Calculated properties

With r2SCAN+rVV10 shifted to the HSE06 gap, we obtain for wurtzite CdSe a refractive index at 589 nm (across c) of 2.66 and a refractive index at 589 nm (along c) of 2.69. Measurements on it find a refractive index of 2.5502 (hexagonal, single crystal, at 1000 nm, in the basal plane, 298 K) and a refractive index of 2.4873 (at 2000 nm, along c, 295 K, minimum deviation).

With r2SCAN shifted to the HSE06 gap, we obtain for BaGaF5 [P212121] a refractive index at 589 nm (along a) of 1.51, a refractive index at 589 nm (along b) of 1.52 and a refractive index at 589 nm (along c) of 1.52.

Calculations on O12 P4 V1 [C2/c] with r2SCAN+U shifted to the HSE06 gap yield a refractive index at 589 nm (along b) of 1.70, a refractive index at 589 nm (perpendicular to the ab plane) of 1.72 and a refractive index at 589 nm (along a) of 1.91.

Calculations on Ba4 O10 Pt1 Ti2 [Cmce] with r2SCAN shifted to the HSE06 gap yield a refractive index at 589 nm (along a) of 2.11, a refractive index at 589 nm (along b) of 2.20 and a refractive index at 589 nm (along c) of 2.17.

With r2SCAN shifted to the HSE06 gap + SOC, we obtain for FrKI2 [R-3m] a refractive index at 589 nm (across c) of 1.77 and a refractive index at 589 nm (along c) of 1.79.

With r2SCAN shifted to the HSE06 gap, we obtain for Cd1 O11 P4 [P-1] a refractive index at 589 nm (at 45° from b) of 1.58, a refractive index at 589 nm (at 9° from c) of 1.59 and a refractive index at 589 nm (at 54° from a) of 1.60.

With r2SCAN+rVV10 shifted to the HSE06 gap, we obtain for As5 Ba8 Cl1 [I-4] a refractive index at 589 nm (across c) of 3.66 and a refractive index at 589 nm (along c) of 3.68.

With r2SCAN shifted to the HSE06 gap, we obtain for Ba1 Ce1 O3 [Imma] a refractive index at 589 nm (along a) of 2.10, a refractive index at 589 nm (along b) of 2.12 and a refractive index at 589 nm (along c) of 2.13.

Calculations on Ag1 Cu1 Se3 Ti1 [P2_1/m] with r2SCAN shifted to the HSE06 gap yield a refractive index at 589 nm (along b) of 3.69, a refractive index at 589 nm (at 33° from a) of 3.63 and a refractive index at 589 nm (at 49° from c) of 4.56.

Calculations on Ca(PF6)F [P-1] with r2SCAN shifted to the HSE06 gap yield a refractive index at 589 nm (at 31° from b) of 1.41, a refractive index at 589 nm (nearly perpendicular to the bc plane) of 1.42 and a refractive index at 589 nm (at 46° from c) of 1.43.

Calculations on Cl4 Pb1 Zn1 [I4_1/amd] with r2SCAN+rVV10 shifted to the HSE06 gap yield a refractive index at 589 nm (across c) of 1.96 and a refractive index at 589 nm (along c) of 1.97.

Calculations on spinel ZnMn2O4 with r2SCAN+U shifted to the HSE06 gap yield a refractive index at 589 nm (across c) of 2.29 and a refractive index at 589 nm (along c) of 2.02. As measured, it has a refractive index of 2.34 (hetaerolite, at 589 nm, in the basal plane) and a refractive index of 2.1 (hetaerolite, at 589 nm, along c).